Formula & Symmetry & System & Functional & Remark & Result & experiment \\
\hline
monoclinic Zr2Ti3N5 & C2/m & - & WC & - & D(E) averaged from about 0.2 eV below to about 0.2 eV above E_F 0.418 states/eV per atom & - \\
cubic Ga4C & P-43m & pressure: 2 GPa & r2SCAN & - & D(E) averaged from about 0.2 eV below to about 0.2 eV above E_F 0.306 states/eV per atom & - \\
monoclinic Cu2InGaO4 & C2/m & pressure: 7.5 GPa & MACE-MPA-0 (machine-learned potential) & without LO-TO splitting & highest-frequency Γ mode without LO–TO splitting 657 1/cm & - \\
B2 ruthenium monosilicide & - & (110) plane strained biaxially by +1.5% & PBEsol & - & calculated band-gap energy 0.00 eV & unstrained RuSi (P213): band gap 0.26 eV (electrical transport) \\
tetragonal PbHg3SeTe3 & P4/mmm & - & r2SCAN & - & calculated band-gap energy 0.00 eV & - \\
rhombohedral NaLiNb2O6 & R3 & - & mBJ & - & calculated minimum direct band gap 3.904 eV & - \\
trigonal Pb3Ge13 & P3m1 & - & PBE & without LO-TO splitting & highest-frequency Γ mode without LO–TO splitting 252 1/cm & - \\
La2YLuO6 & P3m1 & P3m1 order with 30% unlike pairs & PBE & - & relative energy vs. the P3m1 ordering with 20% heteroatomic pairs -4.719 meV per atom & - \\
tetragonal Hf5Nb3C8 & P4/mmm & (100) plane strained biaxially by +1.5% & LAK & - & D(E) averaged from about 0.4 eV below to about 0.4 eV above E_F 0.216 states/eV per atom & - \\
YCl & P-3m1 & - & LDA+SOC & - & D(E) averaged from about 0.2 eV below to about 0.2 eV above E_F 1.369 states/eV per atom; avg. Fermi velocity v_F 2.014 10⁵ m/s & - \\
4H-zinc sulfide & - & (0001) plane strained biaxially by +1.5% & LDA & doubtful & energy relative to the unstrained structure 4.069 meV per atom & - \\
WV2ReS8 & Pmm2 & on the lattice of WMo2ReS8 & r²SCAN+rVV10 & - & calculated band-gap energy 0.00 eV & - \\
IrMoO5 & Amm2 & +1.6% biaxial strain in the (001) plane & PBE & - & D(E) averaged from about 0.2 eV below to about 0.2 eV above E_F 0.294 states/eV per atom & - \\
2H-tungsten diselenide & P63/mmc & +2% strain along the [1-100] axis, no transverse cell relaxation & SevenNet-l3i5+D3(BJ) (machine-learned potential) & - & energy relative to the unstrained structure 3.825 meV per atom; uniaxial stress (tension positive) 3.025 GPa & - \\
V2PBr & Amm2 & at 2.5 GPa & vdW-DF & - & D(E) averaged from about 0.4 eV below to about 0.4 eV above E_F 0.687 states/eV per atom; spin polarization near the Fermi level 16.29 %; maximum site-projected spin moment 1.037 μB & - \\
HfZrS4 & - & sheet & r²SCAN+rVV10 & - & calculated minimum direct band gap 1.429 eV & - \\